{"formula": "body-centered cubic sodium", "case": "at 6 GPa", "xc": "revTPSS", "V/N [A^3/atom]": 24.9, "experiment": "Na (Im-3m) at ambient pressure: volume 37.71 Å³/atom (5 K, diffraction)"}
{"formula": "MgZn", "sg": "Pmma", "xc": "MACE-MPA-0 (machine-learned potential)", "V/N [A^3/atom]": 17.9}
{"formula": "Lu", "sg": "P63/mmc", "case": "+3% biaxial strain in the (0001) plane", "xc": "DFT-r2SCAN", "V/N [A^3/atom]": 30.4, "experiment": "unstrained Lu (P63/mmc): volume 29.50 Å³/atom (diffraction)"}
{"formula": "AlBN2", "sg": "Pmc21", "xc": "PET-OMat-S (machine-learned potential)", "V/N [A^3/atom]": 8.2}
{"formula": "L12 Zr3Al", "xc": "DFT-PBE", "V/N [A^3/atom]": 21.0, "experiment": "volume 21.18 Å³/atom (diffraction)"}
{"formula": "NbMo5Pt2", "sg": "P-4m2", "xc": "DFT-PBEsol", "V/N [A^3/atom]": 15.5}
{"formula": "zinc-blende cadmium telluride", "xc": "r2SCAN+D4", "V/N [A^3/atom]": 34.8, "experiment": "volume 34.01 Å³/atom (diffraction)"}
{"formula": "Ru3Al", "sg": "Immm", "xc": "PET-OMat-S (machine-learned potential)", "V/N [A^3/atom]": 13.7}
{"formula": "ZrGa3", "sg": "I4/mmm", "xc": "SevenNet-l3i5 (machine-learned potential)", "V/N [A^3/atom]": 17.7, "experiment": "volume 17.21 Å³/atom (diffraction)"}
{"formula": "WMo2Pt", "sg": "P4/mmm", "xc": "DFT-r2SCAN", "V/N [A^3/atom]": 15.4}
{"formula": "rock-salt zirconium monocarbide", "sg": "Fm-3m", "xc": "PET-MAD-S 1.6 (machine-learned potential)", "V/N [A^3/atom]": 13.2, "experiment": "volume 12.98 Å³/atom (298 K, diffraction)"}
{"formula": "rock-salt barium sulphide", "case": "at 1.5 GPa", "xc": "PET-OMAD-S (machine-learned potential)", "V/N [A^3/atom]": 30.9, "experiment": "BaS (Fm-3m) at ambient pressure: volume 32.58 Å³/atom (diffraction)"}